Calculated properties

Formula	Symmetry	Case	Method	Remark	Result	experimental value
tetragonal Au2CuAs	P4/mmm, tetragonal	-	AM05	doubtful	mean Fermi speed 8.276 10⁵ m/s	-
triclinic RbLiH2Br2Cl2	P1, triclinic	-	GGA-PBEsol	doubtful: it relaxed to a cell whose proportions differ from the given one's by over 8%	electron band mass 0.41 mₑ	-
hexagonal SrAu2	P6/mmm, hexagonal	keeping the BaAu2 lattice	r²SCAN	-	N(E) within ~0.2 eV of EF 0.323 states/eV per atom; mean Fermi speed 8.108 10⁵ m/s; shear modulus (VRH average) 11.72 GPa; E_Hill 31.82 GPa; single-crystal elastic constant C11 72.52 GPa; single-crystal elastic constant C12 58.31 GPa	-
monoclinic Ni4AgPdSn8	C2/m, monoclinic	-	HISS	-	atomic volume 19.0 Å3/atom	-
tetragonal In9GaPb2	P4/mmm, tetragonal	(010) plane strained biaxially by +1.5%, remaining dimensions unchanged	BEEF-vdW	-	calculated band gap 0.00 eV	-
chalcopyrite silver indium telluride	-	under an applied pressure of 3 GPa	HSE	-	calculated band gap 1.14 eV	AgInTe2 (chalcopyrite, I-42d) at ambient pressure: band gap 0.96 eV
orthorhombic CoPt6Mn5	Cmmm, orthorhombic	-	GGA-PBEsol	-	N(E) within ~0.4 eV of EF 0.957 states/eV per atom; spin polarization near EF 10.01 %; largest on-site spin moment 3.594 μ_B	-
trigonal GaAl5B2N8	P3m1, trigonal	-	PET-OMat-S (machine-learned potential)	-	shear modulus (VRH average) 91.12 GPa; E_Hill 238.8 GPa; single-crystal elastic constant C11 317.4 GPa; single-crystal elastic constant C12 189.2 GPa; single-crystal elastic constant C13 99.32 GPa; single-crystal elastic constant C33 484.7 GPa	-
CO2-III	Cmce	+0.75% biaxial strain in the (010) plane	HSE06+D3	-	atomic volume 15.3 Å3/atom	unstrained CO2 (Pa-3): volume 14.82 Å³/atom (150 K, diffraction)
hexagonal zinc(II) sulfide	P63mc, hexagonal	-1.2% [11-20] uniaxial strain	r²SCAN	-	average lateral strain 0.327 %	-
tetragonal Ga5Sn3	P4/mmm, tetragonal	-	PET-OMAD-S (machine-learned potential)	-	lowest zone-center optical phonon frequency (negative if imaginary) 25.22 cm-1	-
CaHfN2	I41/amd	-	r²SCAN	-	ρ 7.960 g/cm3; mean NN distance 2.214 Å; cell parameter a 4.654 Å; c 9.499 Å; mean Ca-site bond distance (CN = 6) 2.416 Å	-
WMo3	P2/m	-0.75% uniaxial strain along [001]	GGA-PBEsol	-	atomic volume 15.4 Å3/atom	-
monoclinic MnCo4Pt	P2/m, monoclinic	+4.5% [100] uniaxial strain	GGA-PBEsol	-	longest Co bond length in the first coordination shell 2.630 Å; average lateral strain -1.117 %	-
cubic Y3PbC	Pm-3m, cubic	+0.8% equibiaxial strain in (110)	TM	-	atomic volume 23.6 Å3/atom	-
orthorhombic UOsB4	Cmmm, orthorhombic	-	HSE	-	calculated band gap 0.00 eV	-